DFT results

According to r²SCAN0, ZnAl₁₀O₁₆ (space group R3m) has a high-frequency dielectric constant of 2.88, a lowest optical phonon frequency at Γ of 142 cm^-1 and a top of the phonon spectrum at Γ with the LO–TO correction applied of 956 cm^-1.
According to r2SCAN, ordered Cd₀.₈Zn₀.₂S (space group Cmc2₁) has a high-frequency dielectric constant of 5.42, a lowest optical phonon frequency at Γ of 46 cm^-1, a top of the phonon spectrum at Γ with the LO–TO correction applied of 314 cm^-1 and a mean polar phonon frequency of 236 cm^-1.
According to HSE06, on the structure from r²SCAN, ScMoO4 (space group P2/c) has a high-frequency dielectric constant of 5.37.
According to HSEsol, CdSnTeO₆ (space group P312) has a high-frequency dielectric constant of 3.63, a lowest optical phonon frequency at Γ of 115 cm^-1 and a top of the phonon spectrum at Γ with the LO–TO correction applied of 741 cm^-1.
At the PBE0 level, Ag₇Zr₆F₃₁ (space group R3̄) shows a high-frequency dielectric constant of 2.69, a lowest optical phonon frequency at Γ of -117 cm^-1 and a top of the phonon spectrum at Γ with the LO–TO correction applied of 597 cm^-1.
At the HSE06, on the structure from r²SCAN+U level, spinel CoGa₂O₄ shows a high-frequency dielectric constant of 3.80.
According to r²SCANh, chalcopyrite NaPN₂ (space group I4̄2d) has a high-frequency dielectric constant of 3.68, a lowest optical phonon frequency at Γ of 151 cm^-1 and a top of the phonon spectrum at Γ with the LO–TO correction applied of 1224 cm^-1.
At the r2SCAN level, BaSrLuBiO6 (space group Pc) shows a high-frequency dielectric constant of 4.51, a lowest optical phonon frequency at Γ of 71 cm^-1 and a top of the phonon spectrum at Γ with the LO–TO correction applied of 675 cm^-1.
According to r²SCAN+U, CuMgVO₄ (space group Cmcm) has a high-frequency dielectric constant of 4.62, a lowest optical phonon frequency at Γ of 57 cm^-1 and a top of the phonon spectrum at Γ with the LO–TO correction applied of 930 cm^-1.
According to HSE06, on the structure from r²SCAN+U, wolframite NiWO₄ has a high-frequency dielectric constant of 4.94.
At the r²SCANh level, 1:2 ordered perovskite Ba₃MgTa₂O₉ shows a high-frequency dielectric constant of 4.09, a lowest optical phonon frequency at Γ of 101 cm^-1 and a top of the phonon spectrum at Γ with the LO–TO correction applied of 827 cm^-1.
According to HSE06, Ti3GeO8 (space group P2/m) has a high-frequency dielectric constant of 5.41, a lowest optical phonon frequency at Γ of 77 cm^-1 and a top of the phonon spectrum at Γ with the LO–TO correction applied of 841 cm^-1.
According to r²SCANh, Ga₂TeS₂ (space group I4₁md) has a high-frequency dielectric constant of 5.60, a lowest optical phonon frequency at Γ of 54 cm^-1 and a top of the phonon spectrum at Γ with the LO–TO correction applied of 391 cm^-1.
According to r²SCANh, InAl2Sb3 (space group Cc) has a high-frequency dielectric constant of 10.70, a lowest optical phonon frequency at Γ of 45 cm^-1 and a top of the phonon spectrum at Γ with the LO–TO correction applied of 327 cm^-1.
According to r²SCANh, LuZnGaO₄ (space group P2/m) has a high-frequency dielectric constant of 3.72, a lowest optical phonon frequency at Γ of 59 cm^-1 and a top of the phonon spectrum at Γ with the LO–TO correction applied of 679 cm^-1.
At the r²SCANh level, jeppeite (K₂Ti₆O₁₃) shows a high-frequency dielectric constant of 4.50, a lowest optical phonon frequency at Γ of 94 cm^-1 and a top of the phonon spectrum at Γ with the LO–TO correction applied of 977 cm^-1.
At the HSE06, on the structure from r²SCAN+U level, CuMg₂V₂O₈ (space group P2₁/c) shows a high-frequency dielectric constant of 3.86.
At the HSE06, on the structure from r²SCAN+U level, Ba₂GdCu₃O₆ (space group P4/mmm) shows a high-frequency dielectric constant of 4.61.
At the r2SCAN level, SrCa2AlN3 (space group P21/c) shows a high-frequency dielectric constant of 5.38, a lowest optical phonon frequency at Γ of 75 cm^-1, a top of the phonon spectrum at Γ with the LO–TO correction applied of 709 cm^-1, a lowest polar phonon frequency of 75 cm^-1 and a static birefringence of 0.262.
At the r²SCAN0 level, Mg₂GeO₄ (space group Cmc2₁) shows a high-frequency dielectric constant of 3.15, a lowest optical phonon frequency at Γ of 73 cm^-1 and a top of the phonon spectrum at Γ with the LO–TO correction applied of 821 cm^-1.
According to r²SCAN0, Sr₃Nd₄O₉ (space group Cc) has a high-frequency dielectric constant of 3.80, a lowest optical phonon frequency at Γ of 37 cm^-1 and a top of the phonon spectrum at Γ with the LO–TO correction applied of 566 cm^-1.
As measured, Fe2SiO4 (Pnma) has an electronic permittivity of 3.35 (along a, 295 K, oscillator fit to polarized infrared reflectance). At the HSE06, on the structure from r²SCAN+U level, gamma-Fe₂SiO₄ shows a high-frequency dielectric constant of 3.86.
At the r²SCANh level, SrZr₅O₁₁ (space group P2₁/c) shows a high-frequency dielectric constant of 3.80, a lowest optical phonon frequency at Γ of 48 cm^-1 and a top of the phonon spectrum at Γ with the LO–TO correction applied of 825 cm^-1.